Simulation summary

Crystal, Space group, Case, experiment, Theory, Remark, Incompressibility [GPa]
TaCuAl, "Imma, no. 74", -, -, MACE-MPA-0 (machine-learned potential), -, 190
AuPb, "P63/mmc, no. 194", -, -, optB88-vdW, -, 56
Cd5HgS5Se, Cm, -, -, Stillinger-Weber (force field), -, 61
CaCoAuSi2, "I-4m2, no. 119", -, -, DFT-r2SCAN, -, 109
ZrN, P-62m, -, "ZrN (Fm-3m): bulk modulus 216 GPa (single crystal, from measured single-crystal elastic constants)", DFT-r2SCAN, -, 219
MgCdRh8Zn4Sn2, I4/mmm, -, -, SevenNet-l3i5 (machine-learned potential), -, 170
BiInSe2, R-3m, -, -, DFT-PBEsol, -, 42
RbInAs, "C2/m, no. 12", -, -, DFT-r2SCAN, -, 25
CaMn2Sn2, "I4/mmm, no. 139", -, -, PET-OMat-S (machine-learned potential), not the ground state; doubtful: it relaxed to a cell whose proportions differ from the given one's by over 8%, 38
V5Mo, "P-3m1, no. 164", -, -, MACE-MPA-0 (machine-learned potential), -, 199
PdFe, Pm-3m, -, -, EAM (force field), not the ground state, 170
CaAgCl4, "I4/mcm, no. 140", -, -, SevenNet-l3i5 (machine-learned potential), -, 35
Cd3HgS2Se2, "R3m, no. 160", -, -, Stillinger-Weber (force field), -, 59
MgGa2SnN4, "Pmm2, no. 25", -, -, DFT-PBEsol, -, 151
Ag2Cu3, "I4/mmm, no. 139", -, -, EAM (force field), -, 117
AgLaO2, "R-3m, no. 166", -, -, DFT-PBEsol, -, 102
Rb4ZrTiAs4, I222, -, -, DFT-HSE06, -, 21
Ca2CrP3, "P-1, no. 2", -, -, DFT-r2SCAN, -, 52
Cu2CdSnSe4, "Pmm2, no. 25", -, -, PET-OMat-S (machine-learned potential), -, 52
Mg2SO4, "P2/c, no. 13", -, -, MACE-MPA-0+D3(BJ) (machine-learned potential), -, 44
WPt5, P4/mmm, on the lattice of CrPt5, -, DFT-r2SCAN, -, 311
L12 AgCu3, -, -, -, PET-MAD-S 1.6 (machine-learned potential), -, 122
Zn3P2O8, "P-1, no. 2", -, -, DFT-r2SCAN, -, 87
MoCr2C, "Cmcm, no. 63", -, -, PET-OMat-S (machine-learned potential), -, 291
Co2NiIrAl4, "Pmm2, no. 25", -, -, DFT-PBEsol, -, 197
Be4OsGe, "F-43m, no. 216", constrained to the Be4FeGe lattice, -, DFT-r2SCAN, -, 278
Na3VTe4, "I-43m, no. 217", -, -, DFT-HSE06, -, 18
GaAl4N2As3, "I-4m2, no. 119", -, -, SG4, -, 105
Bi4Sb2Se9, "Cm, no. 8", -, -, PET-OMat-S+D3(BJ) (machine-learned potential), -, 38
ScTi3N4, "P63/mmc, no. 194", -, -, DFT-r2SCAN, -, 271
Zr6WPd, "I4/mmm, no. 139", constrained to the Nb6WPd lattice, -, DFT-PBEsol, -, 204
PbCdSn2S4, P2/m, -, -, PET-OMAD-S (machine-learned potential), -, 61